Simulation summary

orthorhombic PbWO4 (lead(II) tungstate) [#63]; DSH; calculated bandgap: 2.6 eV [expt.: PbWO4 (I41/a): band gap = 4.7 eV (thermoluminescence and photocurrent)]